Measurements on Li3AlMo2O6(AsO4)2 (P-1) find a volume of 11.31 Å³/atom (298 K, diffraction). Li3AlMo2O6(AsO4)2 in P-1 was studied in DFT-r2SCAN, where its cell volume per atom equals 11 Å³/atom.

VRb2F4 in I4/mmm was studied in r2SCAN+U, where its cell volume per atom equals 17 Å³/atom.

La2RhZn3Ge4 in P-4m2 was studied in DFT-r2SCAN, where its cell volume per atom equals 19 Å³/atom.

RhPtLi4O6 in C2 was studied in DFT-r2SCAN, where its cell volume per atom equals 9 Å³/atom.

Within DFT-r2SCAN, AlGa5Ca6 in Cmmm is found to have a cell volume per atom of 24 Å³/atom.

Ga2InBa6 in Immm was studied in DFT-r2SCAN, where its cell volume per atom equals 45 Å³/atom.

V2GaTe4 in C2/m was studied in r2SCAN+rVV10, where its cell volume per atom equals 26 Å³/atom.

YPbCsI6 in P312 was studied in r2SCAN+rVV10, where its cell volume per atom equals 50 Å³/atom.

Ru3Zr3Ge2B in P-62m was studied in DFT-r2SCAN, where its cell volume per atom equals 15 Å³/atom.

LaScAg in P4/nmm was studied in DFT-r2SCAN, where its cell volume per atom equals 27 Å³/atom.

Within DFT-r2SCAN, Ba2Mg6Zn3 in P-62m is found to have a cell volume per atom of 28 Å³/atom.

Bi5Rh2 in C2/c was studied in r2SCAN+rVV10, where its cell volume per atom equals 25 Å³/atom.

MgYbF4 in C2/c was studied in DFT-r2SCAN, where its cell volume per atom equals 13 Å³/atom.

Experimentally, C6H10F6N2Si (P2/c) has a volume of 9.40 Å³/atom (100 K, diffraction). C6H10F6N2Si in P2/c was studied in r2SCAN+rVV10, where its cell volume per atom equals 9 Å³/atom.

BaZn3As3 in Pm-3n was studied in DFT-r2SCAN, where its cell volume per atom equals 24 Å³/atom.

ScPt2Cu in I4/mmm was studied in DFT-r2SCAN, where its cell volume per atom equals 15 Å³/atom.